Calculated properties

Compound & Space group & Theory & Result & lab value \\
\hline
Ba2PN3 & Cmce & r²SCAN & V$_{zz}$ at the P nucleus -6.17 ×10²¹ V/m²; η$_Q$(P) 0.46 & - \\
tetragonal La$_2$Zn$_4$Ga$_3$Ge & P-4m2 & r²SCAN & unscreened free-electron (Drude) plasma energy 3.99 eV; lowest bare plasma energy over all polarisations 3.32 eV; lowest-energy plasmon 13.35 eV; opaque-surface solar absorptance α$_{sol}$ 38 %; VLT (10 nm film) 18 %; hyperbolic bandwidth 0.00 eV & - \\
kamchatkite (KCu$_3$O(SO$_4$)$_2$Cl) & Pnma & r²SCAN+U & Cl quadrupolar coupling magnitude 15.8 MHz; highest Cl NQR frequency 8.03 MHz & - \\
monoclinic LaMg$_{11}$Cu & C2/m & r²SCAN & V$_{zz}$ at the La nucleus 3.20 ×10²¹ V/m²; η$_Q$(La) 0.05; La quadrupolar coupling magnitude 15.9 MHz; highest La NQR frequency 3.41 MHz; V$_{zz}$ at the Cu nucleus -1.43 ×10²¹ V/m²; η$_Q$(Cu) 0.19 & - \\
Ag3Ni3PdO8 & C2/m & r²SCAN+U & ΔE$_f$ -0.71 eV atom⁻¹ & - \\
tetragonal La$_2$Ni$_3$RuSb$_4$ & P-4m2 & r²SCAN & number of electrons in occupied 5d states per La atom 2.3; La 5d-band center vs. E$_F$ (occupied states) -2.69 eV; number of electrons in occupied 4f states per La atom 0.2; La 4f-band center vs. E$_F$ (occupied states) -1.72 eV; number of electrons in occupied 3d states per Ni atom 8.9; Ni 3d-band center vs. E$_F$ (occupied states) -2.08 eV & - \\
NaMn2CrCl8 & P2/m & HSE & computed bandgap energy 2.40 eV & - \\
hexagonal CePdPb & P-62m & HSE & computed bandgap energy 0.00 eV & - \\
hexagonal Sc$_6$MgBi$_2$ & P-62m & r²SCAN & L* 69; CIE 1976 a* coordinate 5; CIELAB b* -3; C* 6 & - \\
cubic MgTiRhIn & F-43m & r²SCAN & ΔE$_f$ -0.45 eV atom⁻¹ & - \\
K2CuBr3 & Pnma & r²SCAN+rVV10 & energy offset between the first and second valence bands 0.00 eV & - \\
tetragonal Hf$_2$Pd$_9$Ga & P4/mmm & r²SCAN & shear modulus G 81.0 GPa; E-modulus 212 GPa; Poisson ratio (ν) 0.31; theoretical density 12.4 g cm⁻³; bulk modulus 186 GPa; Ranganathan–Ostoja-Starzewski anisotropy index 0.35 & - \\
Y3Pd7Ag2 & R-3m & r²SCAN & interband contribution to ε$_2$ at 3 eV 10; interband contribution to ε$_2$ at 5 eV 5.7 & - \\
SrTiPt & P4/nmm & r²SCAN & interband contribution to ε$_2$ at 0.5 eV 23; interband contribution to ε$_2$ at 0.75 eV 16; interband contribution to ε$_2$ at 1 eV 7.7; interband contribution to ε$_2$ at 1.25 eV 9.9; interband contribution to ε$_2$ at 1.5 eV 18; interband contribution to ε$_2$ at 2 eV 14 & - \\
triclinic C$_{18}$H$_{18}$N$_4$O$_6$ & P1 & r²SCAN+rVV10 & cell volume per atom 9.1 Å³ per atom & volume 9.54 Å³/atom (120 K, diffraction) \\
SrAgAs & P21/m & r²SCAN & number of electrons in occupied 4d states per Ag atom 9.9; Ag 4d-band center vs. E$_F$ (occupied states) -4.86 eV; number of electrons in occupied 4s states per As atom 1.8; As 4s-band center vs. E$_F$ (occupied states) -10.73 eV; number of electrons in occupied 4p states per As atom 4.6; As 4p-band center vs. E$_F$ (occupied states) -2.41 eV & - \\